DFT results

| Crystal | Space group | Case | Theory | Remark | Result | lab value |
|---|---|---|---|---|---|---|
| Pb2ZrTiO6 | P4/mmm | - | DFT (PBEsol) | - | onset of the high-absorption region (α ≥ 10/μm) 2.973 eV; optical reflectance for 589 nm light 26.43 %; n(589 nm) 3.116; k (589 nm) 0.007; n(193 nm) 2.286; k (193 nm) 1.986 | PbZr0.5Ti0.5O3 (alloy, P4mm): refractive index 2.54 (film, ellipsometry at 633 nm) |
| Al₃Ta₄ | No. 139 | - | r2SCAN meta-GGA | - | D(E) averaged from about 0.2 eV below to about 0.2 eV above EF 0.581 states/eV per atom | - |
| alpha-mercury(II) sulfide | - | - | DFT-LDA | - | C33 67.50 GPa; C44 23.00 GPa; VRH Poisson's ratio 0.282 | C33 50.92 GPa (α (cinnabar), single crystal, constant electric field), C44 21.4 GPa (α (cinnabar), single crystal, constant electric field) |
| CuNi₆Ti₅ | No. 71 | - | MACE-MPA-0 (machine-learned potential) | - | atomic volume 13.3 Å3/atom | - |
| CaAuIn3 | I4mm | - | MACE-MPA-0 (machine-learned potential) | - | modulus of rigidity (Hill average) 12.54 GPa; aggregate Young's modulus Y (VRH) 34.50 GPa; C11 53.58 GPa; C12 41.42 GPa; C13 38.79 GPa; C33 75.31 GPa | - |
| GeLi₂Se₄Sr | No. 121 | under 2 GPa | DFT-LDA | - | calculated energy band gap 0.96 eV | - |
| NbMoCo | Cm | at 7.5 GPa | r2SCAN+rVV10 | - | D(E) averaged from about 0.4 eV below to about 0.4 eV above EF 0.938 states/eV per atom | - |
| AsSSc₄SeTe | No. 10 | - | DFT-LDA | doubtful: it includes the strain energy of another functional's geometry | formation energy -1.70 eV per atom | - |
| Bi₄Hg₅Sr | No. 164 | - | DFT (PBEsol) | - | atomic volume 30.4 Å3/atom | - |
| AuInNi | No. 74 | - | r2SCAN meta-GGA | - | atomic volume 18.3 Å3/atom | - |
| GaMn₄ | No. 87 | - | DFT (PBEsol) | - | mass per unit volume 8.719 g/cm^3; average distance from each atom to its closest neighbor 2.395 Å; length of lattice vector a 6.298 Å; c 2.780 Å; mean bond length between the Mn site and its 12 nearest neighbours 2.539 Å | - |
| CaHfN₂O₈ | No. 147 | - | mBJ | doubtful | CBM effective mass 3.07 m₀ | - |